Computed values

* Ca2MgPd2 (C2/m): PET-OMAD-S (machine-learned potential) volume per atom 22.0 Å3/atom
* trigonal ordered Ga0.25Al0.75N (P3m1, No. 156), P = 20 GPa: PET-OMat-S (machine-learned potential) volume per atom 10.0 Å3/atom
* trigonal TiSiC2 (P3m1, No. 156), P = 12 GPa: WC volume per atom 10.8 Å3/atom
* tetragonal intermetallic CaRhGa (P4/nmm, No. 129): MACE-MPA-0 (machine-learned potential) volume per atom 21.3 Å3/atom
* InAl3Sb4 (P-4m2): SCAN volume per atom 30.6 Å3/atom
* orthorhombic intermetallic VPt (Cmmm, No. 65): HSE06 volume per atom 14.0 Å3/atom [measured: VPt (P4/mmm): volume 14.08 Å³/atom (diffraction)]
* cubic ordered K0.5Li1.5O (Pn-3m, No. 224): MACE-MPA-0 (machine-learned potential) volume per atom 13.2 Å3/atom
* tetragonal ordered Cd0.5Hg0.5Te (I-42d, No. 122): r2SCAN volume per atom 35.4 Å3/atom